DFT results

With r2SCAN with independent particles and HSE06's gap, at long wavelengths, we obtain for Ca₄SnTe₅ in I4/m, #87 (gap: HSE06, wavelength: 589, thickness: 500) an independent-particle refractive index in the long-wavelength limit of 2.92 and a long-wavelength birefringence in the independent-particle approximation of 0.473.
With HSE, we obtain for BiO(NO₃) in Cm, #8 a computed direct gap Eg^dir of 2.55 eV.
Calculations on WOBr4 in I4 with r2SCAN+D4 yield a computed Kane energy at the minimum direct band gap of 1.56 eV and a computed energy of the absorption threshold above the fundamental gap of 0.02 eV.
Experimentally, ZnO (Fm-3m) has a linear thermal expansion coefficient of 15.9 10⁻⁶/K (nanostructure, 298 K, X-ray powder diffraction). Calculations on rock-salt ZnO in Fm-3m with r²SCAN yield a mean linear thermal expansion coefficient at 300 K within the full quasi-harmonic approximation (r2SCAN) of 15.2 10⁻⁶/K, a percentage of the positive CTE contribution offset by negative-Grüneisen modes at 300 K (r2SCAN) of 0.0 % and a r2SCAN mismatch in average coefficient of linear thermal expansion at 300 K against a target of 17 × 10⁻⁶/K of 3.1 10⁻⁶/K.
With r2SCAN+rVV10, we obtain for Ti₂CO in R3̄m, #166 a V/N of 10 A^3/atom.
With GGA-PBEsol, we obtain for PaNpO₆ in Fm3̄m, #225 a V/N of 18 A^3/atom.
With a learned potential, harmonic, on a structure that the potential relaxed and DFT didn't, we obtain for LiH₃SO₅ in R3, #146 a lowest Γ-point optical phonon frequency from a machine-learned potential (negative if imaginary) of 16 1/cm, a MLIP highest zone-center phonon frequency without the non-analytical correction of 3037 1/cm, a lowest phonon frequency at cell-doubling wavevectors from a machine-learning potential (negative if imaginary) of -30 1/cm, a largest imaginary phonon frequency from a machine-learning potential (given as negative, 0 if none) of -30 1/cm and a highest phonon wavenumber calculated with a machine-learning force field of 3079 1/cm.
Calculations on Hf₂Zr₃Ir₃N in P4/mmm, #123 with r²SCAN yield a net spin moment of 0.0 μ_B/atom.
With r2SCAN+rVV10, we obtain for Ca2N in R-3m a lowest principal plasma energy of 0.90 eV, a solar-weighted absorptance of a planar surface of 67 %, a plasmonic FOM (−Re ε/Im ε) at 633 nm of 0.00 and a 633 nm reflectivity of 17 %.
Measurements on Li3NbO4 (C2/m) find a volume of 9.48 Å³/atom (300 K, diffraction). Calculations on Li₃NbO₄ in Pmn2₁, #31 with PBE0 yield a V/N of 11 A^3/atom.
Calculations on AuAlSe₂ in R3̄m, #166 with r2SCAN+rVV10 yield an enthalpy of formation of -0.6 eV/atom.
Calculations on SrNiCuGe in R3m, #160 (wavelength: 633, thickness: 10) with GGA-PBEsol yield a C* (CIE L*C*h) of 10, a solar-weighted absorptance of a planar surface of 42 %, a visible light transmittance of a 10 nm thick film of 46 % and a bandwidth of hyperbolic dispersion of 0.35 eV.
Calculations on TlPbI₃ in Cmcm, #63 with rev-vdW-DF2 yield an enthalpy of formation of -0.6 eV/atom.
Calculations on KAuPo in P4/nmm, #129 with r2SCAN+rVV10 yield an enthalpy of formation of -0.4 eV/atom.
With r2SCAN+rVV10, we obtain for maslovite (BiPtTe) a bandwidth of hyperbolic dispersion of 0.00 eV, a C* (CIE L*C*h) of 4, a CIELAB lightness of 78, a red–green coordinate a* of 2, a CIELAB yellow-blue coordinate b* of -3 and a lowest principal plasma energy of 3.89 eV.
With r²SCAN, we obtain for NaHg₂ in P6/mmm, #191 a middle principal plasma frequency normalised by the highest of 0.78.
Calculations on paraelectric LiNbO₃ with a calculation of effective masses (r2SCAN on HSE06's structure, without spin-orbit coupling) yield an effective hole mass mh* along the direction of smallest mass of 2.77 m0, a hole effective mass in the heaviest direction of 2.80 m0, a splitting between the top two valence bands at the VBM of 0.25 eV, a closest approach in energy of the next band to the lowest conduction band in the vicinity of the CBM of 0.00 eV and a minimum energy spacing between the highest and second-highest valence bands near the band edge of 0.00 eV.
With r2SCAN+rVV10, we obtain for layered perovskite Sr2MoO4 in I4/mmm a V/N of 14 A^3/atom.
With r2SCAN+rVV10, we obtain for Li₂HfI₆ in P3̄1m, #162 a V/N of 33 A^3/atom.
Calculations on MgAl₂Ge₃ in I4₁/amd, #141 with r2SCAN, for the best-conducting or the mean polarisation yield a ħω_p of the lowest plasmon (most conductive polarisation or polarisation average) of 16.50 eV.
Calculations on ScAlB4 in P6/mmm with PBEsol with the coupling to phonons yield a Sommerfeld constant γ of 3.39 mJ/(mol K²).
Calculations on K3Ta3V2O14 in P31m with r2SCAN, at 0 K, by one route yield a spontaneous polarization Ps of 55.6 μC/cm2.
Calculations on Na₂LiBaH₄F in I4/mcm, #140 with r2SCAN+rVV10 yield an enthalpy of formation of -1.0 eV/atom.
Calculations on ScCuBe in P6̄m2, #187 with r²SCAN yield a computed energy gap of 0.0 eV.